Computed values

formula; symmetry; system; theory; remark; result; observed
CaMgV4O10; #38; -; Hartree-Fock; -; mean atomic volume 13.6 Å³/atom; -
SrCa2WN4; #31; Ag dopant on a Sr site (AgSr), substitution level 1/4; DFT-LDA; -; "calculated width of the largest electronic gap close to E_F 2.223 eV; calculated HOMO-LUMO gap 0.054 eV"; -
PtPd5 (010); #12; 16.5 Å thick; r2SCAN meta-GGA; -; work function 4.90 eV; -
In3P2Sb (110); #36; 4.2 Å thick; HSE06 hybrid DFT; -; calculated VBM–CBM gap 2.54 eV; -
BaSrTa2O7; #71; N dopant on an O site (NO) (site 4 of 5), substitution level 1/28; DFT (PBEsol); -; "total spin magnetic moment of the cell 1 Bohr magnetons; largest local spin magnetic moment μ_spin 0.549 Bohr magnetons"; -
Ag2ClBr; #122; S dopant on a Cl site (SCl), substitution level 1/8; r2SCAN meta-GGA; -; substitution energy 1.44 eV; -
CeTi2O6; #162; -; r2SCAN+rVV10; -; mean atomic volume 12.0 Å³/atom; CeTi2O6 (C2/c): volume = 12.28 Å³/atom (diffraction)
CrNiGe; #63; -; DFT (PBEsol); -; "density of electronic states g(E) within roughly 0.4 eV on either side of the Fermi level 0.664 states/eV per atom; largest local spin magnetic moment μ_spin 2.279 Bohr magnetons"; -
MgPdAu6 (100); #139; 6.0 Å thick; DFT (PBEsol); -; surface formation energy 1.34 J/m2; -
TaPd3 (001); #59; 9.7 Å thick; DFT (PBEsol); -; density of electronic states g(E) within roughly 0.2 eV on either side of the Fermi level 0.594 states/eV per atom; -
Ca3Ga4Si2; C2/m; -; r2SCAN+D3(BJ)-ATM; -; density of electronic states g(E) within roughly 0.2 eV on either side of the Fermi level 0.267 states/eV per atom; -
ZrTaC2; #156; neutral Zr vacancy (VZr) (site 2 of 3), 36-atom supercell, referenced to the pure elements; r2SCAN+SOC; -; formation enthalpy 7.53 eV; -
HgGaSbTe (11-20); #160; 11.1 Å thick; N12-SX; -; calculated lowest direct bandgap 1.213 eV; -
MgV2Ir3 (101); #123; 8.2 Å thick; r2SCAN+SOC; -; density of electronic states g(E) within roughly 0.2 eV on either side of the Fermi level 0.757 states/eV per atom; -
Cr5Al; #123; -; DFT (PBEsol); doubtful; magnetic moment 0.41 μ_B/atom; -
Y5CuGa4 (101); #123; 10.2 Å thick; HISS; -; calculated VBM–CBM gap 0.00 eV; -